{"formula": "Ag₈S", "sg": "Immm, no. 71", "case": "Imm2 starting structure", "xc": "DFT (r2SCAN)", "average volume per atom [Å³/atom]": 19.4}
{"formula": "vanadium diselenide", "case": "nanosheet, in-plane strain: +1.5%, biaxial", "xc": "DFT-PBE", "remark": "not the ground state", "net magnetization [μ_B/atom]": 0.25}
{"formula": "aluminium oxychloride", "sg": "Pmmn, no. 59", "xc": "SCAN", "electron effective mass m* [m₀]": 0.39}
{"formula": "cubic hafnia", "observed": "HfO2 (phase not stated): band gap = 5.68 eV", "xc": "HSE03", "calculated band-gap energy [eV]": 5.24}
{"formula": "MoNbN2", "sg": "P-6m2", "xc": "AM05", "density of states N(E) averaged over approximately E_F ± 0.2 eV [states/eV per atom]": 0.428, "⟨v_F⟩ [10⁵ m/s]": 4.119}
{"formula": "SrPbO₂", "sg": "R-3m, no. 166", "case": "under 4 GPa", "xc": "DFT-PBE", "elastic constant C33 [GPa]": 161.7, "elastic constant C44 [GPa]": 56.30}
{"formula": "PtCo2Al6", "sg": "Immm", "xc": "DFT-PBEsol", "average volume per atom [Å³/atom]": 15.6}
{"formula": "IrCo₄Ni₂", "sg": "Cm, no. 8", "case": "[100]–[010] shear strain: +5.4%", "xc": "DFT (LDA)", "average nearest-neighbor distance ⟨d_NN⟩ [angstrom]": 2.396, "minimum first-shell distance around Ir [angstrom]": 2.452, "longest Ir–neighbour distance in the first coordination sphere [angstrom]": 2.552}
{"formula": "LaCo₅P₃", "sg": "Cmcm, no. 63", "xc": "DFT-PBE", "lattice parameter along the a axis [angstrom]": 3.628, "unit-cell parameter b [angstrom]": 11.46, "c lattice constant [angstrom]": 11.42}
{"formula": "YInGa4Al2N8", "sg": "Pm", "case": "-1.2% uniaxial strain along [100]", "xc": "DFT (LDA)", "hole effective mass (harmonic mean over directions) [m₀]": 0.885}
{"formula": "K2WAgF6", "sg": "Fm-3m", "xc": "DFT-PBEsol", "lattice parameter along the a axis [angstrom]": 8.859, "mass density [g/cc]": 4.623, "average nearest-neighbor distance ⟨d_NN⟩ [angstrom]": 2.285}
{"formula": "hcp gold", "observed": "Au (Fm-3m): bulk modulus = 166 GPa (298 K)", "xc": "EAM (force field)", "bulk modulus [GPa]": 169}
{"formula": "Ru₂FeNi", "sg": "C2/m, no. 12", "case": "-2.4% (001) biaxial strain", "xc": "DFT-PBEsol", "remark": "doubtful", "strain energy per atom [meV atom⁻¹]": 21.13}
{"formula": "HgCu₄S₃Se₂", "sg": "Cm, no. 8", "xc": "DFT-PBEsol", "average volume per atom [Å³/atom]": 19.2}
{"formula": "molybdenum disulphide", "case": "nanosheet, uniaxial strain of +1.6% in the sheet plane, transverse to the shortest primitive vector", "xc": "PW91", "calculated band-gap energy [eV]": 1.53}
{"formula": "germanium monotelluride", "sg": "P6₃/mmc, no. 194", "observed": "GeTe (R3m): shear modulus = 23.4 GPa (ultrasonic pulse-echo time of flight); GeTe (rhombohedral, R3m): Young's modulus = 58.5 GPa (ceramic, 300 K, derived from ultrasonic sound velocities)", "xc": "PET-OMat-S (machine-learned potential)", "G_Hill [GPa]": 25.05, "VRH Young's modulus [GPa]": 63.51, "total-energy difference E − E_R3m [meV atom⁻¹]": 62.90}